## Ti2CSi (Pmmn, no. 59), at 3 GPa
r²SCAN results
volume: 13.0 Å³ per atom

## VMoS3Se (P3m1, no. 156)
r2SCAN+rVV10 results
net magnetic moment: 0.16 μB per atom

## scandium tantalate (Cmc21, no. 36)
GGA-PBE results
formation energy: -3.06 eV per atom

## In8AsPSb6 (Imm2, no. 44), +0.75% uniaxial strain along [100]
PET-OMAD-S (machine-learned potential) results
volume: 32.6 Å³ per atom

## ordered Hf0.5Zr0.5O2 (P-4m2, no. 115), +2.4% uniaxial strain along [001]
GW (G0W0@PBE) results
calculated band gap: 5.98 eV

## Nb2Cr2CN (P4mm, no. 99), +3% uniaxial strain along [100]
PET-OMAD-S (machine-learned potential) results
volume: 11.3 Å³ per atom

## Fe2Co2N (P4/mmm, no. 123), -3.6% biaxial strain in the (001) plane
WC results
net magnetic moment: 1.45 μB per atom

## magnesium metasilicate (C2/m, no. 12)
GGA-PBE results
remark: without LO-TO splitting
highest zone-center phonon frequency: 1006 cm⁻¹
observed: MgSiO3 (R-3): highest zone-centre phonon = 802 cm⁻¹ (powder, 293 K, Raman spectroscopy)

## GeSiC2 (P3m1), +3.6% biaxial strain in the (11-20) plane
DFT-LDA results
calculated band gap: 1.79 eV

## WRuO4 (Cmmm), -2.25% biaxial strain in the (100) plane
GGA-PBE results
volume: 10.7 Å³ per atom

## SnGeSi2O8 (Cmm2, no. 35), -1% biaxial strain in the (001) plane
rigid-ion Morse (force field) results
volume: 9.3 Å³ per atom

## In4YSb3N8 (P3m1, no. 156)
HSE results
calculated band gap: 0.00 eV

## In2Al4PAs5 (Cm, no. 8)
MACE-MPA-0 (machine-learned potential) results
elastic Debye temperature: 308.1 K

## PbCd3Se4 (R3m, no. 160)
SevenNet-0 (machine-learned potential) results
lowest optical phonon at the zone centre (negative if imaginary): 18.60 cm⁻¹

## AlB3N4 (P-6m2, no. 187), at 6 GPa
GW (G0W0@PBEsol) results
calculated smallest direct gap: 3.661 eV

## SnSi3C2Ge2 (Cmm2, no. 35), at 7.5 GPa
GFN1-xTB (tight binding) results
density of states within about 0.2 eV of the Fermi level: 0.244 states/eV per atom

## Nb2Ru3Co3 (P-4m2)
GGA-PBEsol results
volume: 13.0 Å³ per atom

## ordered Sn0.2Si0.8C (P3m1, no. 156)
PET-OMAD-S+D3(BJ) (machine-learned potential) results
bulk modulus: 199 GPa

## SrSc2HfO6 (Imm2), +1.5% biaxial strain in the (001) plane
GGA-PBEsol results
hole mass (harmonic mean over directions): 1.254 m_e
energy relative to the unstrained cell: 3.727 meV/atom
mean in-plane stress, positive in tension: 3.145 GPa

## Y3Si6N11 (P4bm, no. 100)
TPSS results
calculated smallest direct gap: 3.214 eV

## BaSr2Mn6O12 (P3)
PBE+U results
net magnetic moment: 1.14 μB per atom

## BaPbZr2O6 (P4/mmm, no. 123), -4.5% uniaxial strain along [110], other dimensions held
revPBE results
calculated smallest direct gap: 3.402 eV

## rock salt silver iodide
PBE+D3(BJ) results
remark: without LO-TO splitting
highest zone-center phonon frequency: 70 cm⁻¹
observed: AgI (P63mc): highest zone-centre phonon = 112 cm⁻¹ (nanostructure, Raman scattering)

## cubic barium titanate, -0.5% uniaxial strain along [110]
PW91+U results
mean electron effective mass: 0.66 electron masses
observed: unstrained BaTiO3 (P4mm): electron mass = 6.5 m_e

## molybdenum monocarbide (P63/mmc, no. 194)
GGA-PBE results
density of states within about 0.2 eV of the Fermi level: 0.376 states/eV per atom
mean Fermi velocity: 3.804 10⁵ m/s

## TiTaAl4 (Amm2, no. 38), -3% uniaxial strain along [010], other dimensions held
GGA-PBEsol results
mean distance to the nearest neighbour: 2.680 Å
shortest distance from Ta to its first shell of neighbours: 2.692 Å
longest distance from Ta to its first shell of neighbours: 2.963 Å

## zinc oxide (P4/mmm, no. 123)
LDA+U results
calculated band gap: 0.00 eV
observed: ZnO (adamantine, P63mc): band gap = 3.3 eV (300 K)

## IrSn4 (Ccce, no. 68), -0.75% biaxial strain in the (001) plane
GGA-PBE results
remark: doubtful
density of states within about 0.2 eV of the Fermi level: 0.415 states/eV per atom

## GaAl3B2As6 (Cm, no. 8), -1.5% biaxial strain in the (001) plane, other dimensions held
GGA-PBE results
calculated band gap: 0.38 eV

## Co2PtPd (Pmmm), +0.75% biaxial strain in the (001) plane
PET-OMat-S (machine-learned potential) results
volume: 13.5 Å³ per atom

## Ga2Se2Te, sheet
GGA-PBE results
density of states within about 0.2 eV of the Fermi level: 0.285 states/eV per atom

## MgCdZnSe3 (P3m1, no. 156)
GGA-PBEsol results
bulk modulus: 54 GPa